With DFT (PBEsol), we obtain for monoclinic Ga₂Y₃N₅ in C2/m, No. 12 a calculated bandgap energy of 1.20 eV.

With r2SCAN+D3(BJ), we obtain for orthorhombic GeAsSe in Pnna, No. 52 (+1.5% axial strain in the [100] direction) an a-axis length of 5.158 Å, a lattice parameter b of 10.11 Å, a unit cell dimension c of 11.82 Å, a mass per unit volume of 4.881 g cm⁻³, an average nearest-neighbor distance of 2.393 Å and a shortest Se nearest-neighbour distance of 2.359 Å. Measurements on GeAsSe (Pnna) find a = 5.062, b = 10.117, c = 11.687 Å (diffraction, on the paper's own axes). Measurements on unstrained GeAsSe (Pnna) find a density of 5.03 g/cm³ (X-ray density, X-ray diffraction).